DFT results

1. Ba3MoO6 (C2/m), -1% biaxial strain in the (010) plane: HSE06 calculated lowest direct bandgap 3.748 eV
2. Mg2HfIn (P4/mmm): SOGGA11 mean atomic volume 22.5 Å3/atom
3. In4Cu2SbAsTe4 (C222, No. 21): r²SCAN+SOC calculated band gap 0.00 eV
4. Ba2BiNbO6 (R-3), -2% biaxial strain in the (0001) plane: HISS calculated band gap 3.56 eV [observed: Ba2BiNbO6 (double perovskite, R-3): band gap 2.8 eV (film, 300 K, UV-vis-NIR absorption)]
5. CuIrScMg (F-43m, No. 216): WC mean density of states in a window of roughly ±0.2 eV centred on EF 0.551 states/eV per atom, average band velocity magnitude at EF 4.930 10⁵ m/s
6. Cu3SbS4 (P-43m, No. 215), uniaxial strain ε = +1.2% along [111]: r2SCAN mean atomic volume 19.5 Å3/atom [observed: unstrained Cu3SbS4 (I-42m): volume 19.49 Å³/atom (diffraction)]
7. GaAgHf (P-6m2, No. 187): PBEsol ΔEf -0.30 eV atom⁻¹
8. IrTi (Cmmm, No. 65), biaxially strained by -1.5% in the (001) plane: MACE-MPA-0 (machine-learned potential) (remark: without LO-TO splitting) top zone-centre optical mode 297 cm-1
9. Zn4SSe3 (P-43m): PBEsol+U calculated lowest direct bandgap 1.513 eV
10. Ti2MoNi (Fm-3m): LAK mean density of states in a window of roughly ±0.2 eV centred on EF 0.474 states/eV per atom, average band velocity magnitude at EF 3.345 10⁵ m/s
11. tetragonal perovskite PbBaO3: PBE0 mean atomic volume 15.5 Å3/atom [observed: PbBaO3 (C2/m): volume 15.47 Å³/atom (diffraction)]
12. Al2RhRu2Ta (P4mm, No. 99): r2SCAN mean atomic volume 14.2 Å3/atom
13. Mo3B2 (P4/mbm): AM05 ΔEf -0.45 eV atom⁻¹
14. Ni2PdSn (P63/mmc): HSE06 (remark: without LO-TO splitting) top zone-centre optical mode 251 cm-1
15. NiPSe3 (C2/m, No. 12), biaxially strained by +1.2% in the (001) plane: r²SCAN+rVV10 (remark: not the ground state) lowest zone-centre optic mode frequency (negative when imaginary) 78.16 cm-1
16. TaV2C (P63/mmc): r2SCAN mean density of states in a window of roughly ±0.2 eV centred on EF 1.005 states/eV per atom